We ran MS2 on HfSiCSn [Pmm2, no. 25] and found that its density of states N(E) averaged over approximately EF ± 0.2 eV is 0.713 states/eV per atom and its average vF is 3.287 10⁵ m/s.
When the lanthanum bismuth aluminum oxide LaBiAl₂O₆ [R32, no. 155] is calculated with DFT (PBE), the ΔHf is -2.65 eV/atom.
When wurtzite AlN [P6₃mc, no. 186] (uniaxial strain ε = -1.6% along [0001]) is calculated with DFT (PBE), the me* is 0.29 m0.
When the lithium titanium oxide Li₂TiO₃ [C2/c, no. 15] (-0.8% (001) biaxial strain) is calculated with DFT (PBE), the calculated Eg^dir is 2.474 eV.
We ran MACE-MPA-0 (machine-learned potential) on the cobalt telluride Co₂Te₃ [R-3, no. 148] and found that its ΔHf is -0.20 eV/atom.
When VMoN2 [Pmm2] is calculated with DFT (PBEsol), the ΔHf is -0.95 eV/atom.
When argutite (GeO₂) (uniaxial strain ε = +0.75% along [110]) is calculated with PET-OMat-S (machine-learned potential), the energy relative to the unstrained structure is 0.586 meV/atom and the σ_uniaxial (tensile > 0) is 2.570 GPa.
We ran DFT (PBE) on Mg₂CdIn₂SiO₈ [Cm, no. 8] (+0.8% (001) biaxial strain) (remark: doubtful) and found that its hole effective mass (harmonic mean over directions) is 2.466 m0.
Measurements on unstrained CuAl0.5Ga0.5O2 (alloy, R-3m) find a band gap of 2.84 eV (optical absorption). When the copper gallium aluminum oxide Cu₂GaAlO₄ [P-3m1, no. 164] (+1% (0001) biaxial strain) is calculated with GW (G0W0@PBE), the calculated Eg is 2.36 eV.
In the lab, Cs2Pb2Br3I3 (alloy, Pnma) shows a band gap of 2.17 eV (film, 295 K, optical absorption). When Cs2Pb2Br3I3 [Pmmm] is calculated with HSE06 hybrid DFT, the calculated Eg is 2.08 eV.
We ran DFT (PBEsol) on ZrGeN2 [P4/mmm] and found that its density of states N(E) averaged over approximately EF ± 0.2 eV is 0.393 states/eV per atom, its average vF is 7.017 10⁵ m/s, its isotropic shear modulus μ (Hill approximation) is 81.00 GPa, its VRH Young's modulus is 213.8 GPa, its elastic stiffness constant C11 is 344.2 GPa and its elastic stiffness constant C12 is 143.5 GPa.
We ran DFT (PBEsol) on Cs₂AgInCl₆ double perovskite [Fm-3m, no. 225] (under biaxial strain of +4.5% in the (001) plane, other dimensions fixed) and found that its hole effective mass (harmonic mean over directions) is 0.826 m0, its energy relative to the unstrained structure is 18.61 meV/atom and its direction-averaged in-plane stress σip (positive for tension) is 1.805 GPa.
As measured, PbHfO3 (perovskite, Pbam) has a band gap of 3.4 eV (optical measurement). We ran PBE0 on cubic PbHfO₃ and found that its calculated Eg is 4.21 eV.
In the lab, MoP2 (Cmc21) shows a band gap of 0 eV (orthorhombic Cmc21, metallic, no gap). When MoP2 [Cmc21] is calculated with DFT-LDA, the calculated Eg is 0.00 eV.
Experimentally, unstrained SrTiO3 (Pm-3m) has a band gap of 3.2 eV (powder, photoelectrochemical photocurrent spectrum). We ran DFT (PBE) on tausonite (SrTiO₃) (-3% (001) biaxial strain) and found that its calculated Eg is 1.77 eV.
We ran DFT (PBEsol) on ordered W₀.₅Mo₀.₅N [P-3m1, no. 164] (remark: without LO-TO splitting) and found that its maximum zone-center phonon frequency (no LO-TO splitting) is 631 cm^-1.
When a two-dimensional (2D) nanosheet of CoCrS₂I₂ (cell parameters taken from CoCrS₂Br₂) is calculated with DFT (PBEsol), the mean NN distance is 2.386 angstrom, the thickness between the outermost atoms is 5.969 angstrom and the average I-site bond length (2 nearest neighbors) is 2.621 angstrom.
We ran optB88-vdW on the tantalum nitride TaN [I4₁md, no. 109] and found that its calculated Eg^dir is 0.887 eV.
We ran DFT (PBEsol) on the calcium strontium hafnium oxide CaSrHf₂O₆ [P4/mmm, no. 123] and found that its calculated Eg^dir is 3.922 eV.
We ran HSEsol on Sn₂WSiO₈ [R3m, no. 160] (at 1 gigapascals) and found that its calculated Eg is 3.05 eV.
When the hafnium zirconium titanium oxide HfZr₂TiO₈ [I-4, no. 82] (uniaxial strain ε = -2% along [110]) is calculated with r2SCAN meta-GGA, the calculated Eg is 3.77 eV.
We ran PET-MAD-S 1.6 (machine-learned potential) on Ba2Zn3As2O2 [I4/mmm] (+1.5% biaxial strain in the (100) plane) and found that its average volume per atom is 19.6 Å3/atom.
We ran rev-vdW-DF2 on Bi2S3 [R-3m] (+1.5% biaxial strain in the (0001) plane, other dimensions held) and found that its energy relative to the unstrained structure is 3.927 meV/atom and its direction-averaged in-plane stress σip (positive for tension) is 1.655 GPa.
We ran PBE+U on CrSeO₅ [P4/n, no. 85] and found that its average volume per atom is 11.6 Å3/atom.
When the Pd-Au-Ag compound PdAuAg₆ [P4/mmm, no. 123] is calculated with r2SCAN meta-GGA, the average volume per atom is 17.0 Å3/atom.
When a sheet of NbMoTe4 (+2% biaxial strain in its plane) is calculated with DFT-LDA, the calculated Eg is 0.00 eV.
When Li2MgSb [P4/mmm] (on the lattice of Li2MgBi) is calculated with PET-OMAD-S (machine-learned potential), the lowest optical phonon frequency at Γ (imaginary shown as negative) is 119.8 cm^-1.
We ran DFT (PBE) on GePb3C6 [Cm] and found that its calculated Eg is 0.00 eV.
When PbCd₂SSe₂ [P-3m1, no. 164] (+1.2% (0001) biaxial strain) is calculated with PET-MAD-S 1.6 (machine-learned potential), the lowest optical phonon frequency at Γ (imaginary shown as negative) is 49.14 cm^-1.
We ran PET-OMAD-S (machine-learned potential) on In₃Al₄As₃Sb₄ [R3m, no. 160] and found that its average volume per atom is 28.6 Å3/atom.
We ran PW91 on the La-Pt-In compound LaPt₄In [F-43m, no. 216] (+1% (001) biaxial strain) and found that its density of states N(E) averaged over approximately EF ± 0.2 eV is 0.458 states/eV per atom.
We ran HSE06@PBE on InBAsP [Pmn2₁, no. 31] and found that its calculated Eg^dir is 0.821 eV.